Computed values

Be₂NaRb₃F₈ in P3̄m1 was studied in r²SCAN, where its V/N equals 15.1 A^3/atom. Experimentally, it has a volume of 15.75 Å³/atom (diffraction).
Within r2SCAN+rVV10, CdPbSe₂ in P3m1 is found to have a V/N of 29.4 A^3/atom.
Within r²SCAN, PdVP₈ in P3̄1c is found to have a V/N of 15.5 A^3/atom.
SnRbP in P6₃mc was studied in HSEsol, where its V/N equals 30.4 A^3/atom.
Au₂MgO₄ in I4₁/amd was studied in r²SCAN, where its V/N equals 14.5 A^3/atom.
Within r2SCAN+rVV10, Rh₂O₃ in R3̄c is found to have a V/N of 10.5 A^3/atom.
RuPdPt7Pb in I4/mmm was studied in r²SCAN, where its V/N equals 15.8 A^3/atom.
Within r2SCAN+rVV10, Li₄I₂BrCl in I4̄ is found to have a V/N of 26.9 A^3/atom.
BaS in Cmcm was studied in r2SCAN+rVV10, where its V/N equals 30.1 A^3/atom. When BaS (Fm-3m) is measured, the volume is 32.58 Å³/atom (diffraction).
Pb3O2(TeO3) in Cmc21 was studied in GGA-PBE, where its V/N equals 21.3 A^3/atom.
LaB2C2 in P4/mbm was studied in r2SCAN+rVV10, where its V/N equals 11.6 A^3/atom. Experiment gives it a volume of 11.55 Å³/atom (diffraction).
AuPbF₈ in P1 was studied in r²SCAN, where its V/N equals 15.6 A^3/atom.
CdMgSe₂ in Pmc2₁ was studied in r2SCAN+rVV10, where its V/N equals 27.2 A^3/atom.
Ag2S in Cmcm was studied in r2SCAN+rVV10, where its V/N equals 19.4 A^3/atom. When Ag2S (P21/c) is measured, the volume is 18.90 Å³/atom (diffraction).
Within optB86b-vdW, Pt₂HfCaSb₂ in P4̄m2 is found to have a V/N of 22.6 A^3/atom.
NbLiF₆ in C222₁ was studied in r²SCAN, where its V/N equals 15.8 A^3/atom.
Within r²SCAN, PdNiGe₂ in Pmc2₁ is found to have a V/N of 14.7 A^3/atom.
Within r²SCAN, In₂Au₄Ca in Fmmm is found to have a V/N of 20.9 A^3/atom.
Al₂K₃H₉ in P3̄m1 was studied in r²SCAN, where its V/N equals 12.9 A^3/atom.
La₂CaNaSb₃ in Cc was studied in r2SCAN+rVV10, where its V/N equals 32.0 A^3/atom.
NiTi₃Si₃ in C2/m was studied in r²SCAN, where its V/N equals 14.1 A^3/atom.
Sn₃Hg in R3̄m was studied in r2SCAN+rVV10, where its V/N equals 26.3 A^3/atom.
Within HSE, Ag₃LiRbCl₅ in P1 is found to have a V/N of 26.3 A^3/atom.
Cd₂Mn₂KP₃ in R3̄m was studied in r2SCAN+rVV10, where its V/N equals 22.0 A^3/atom.
Cr₃GeO₆ in P312 was studied in r2SCAN+U, where its V/N equals 11.0 A^3/atom.
OsWSi in Pnma was studied in r²SCAN, where its V/N equals 14.1 A^3/atom.
Within r²SCAN, CdClF in P31m is found to have a V/N of 18.8 A^3/atom.
Y₄Ce₃O₁₂ in R3 was studied in r²SCAN, where its V/N equals 14.4 A^3/atom.
Zr₂CaN₂ in P3̄m1 was studied in r²SCAN, where its V/N equals 15.8 A^3/atom.
Within GGA-PBE, Li₅Ge₂ in R3̄m is found to have a V/N of 15.0 A^3/atom.
Within r2SCAN+rVV10, Sc2Se3 in C2/m is found to have a V/N of 23.8 A^3/atom.
CuAgS in P6₃/mmc was studied in r²SCAN, where its V/N equals 16.5 A^3/atom. In experiments on CuAgS (Pmc21), the volume is 17.58 Å³/atom (13 K, diffraction).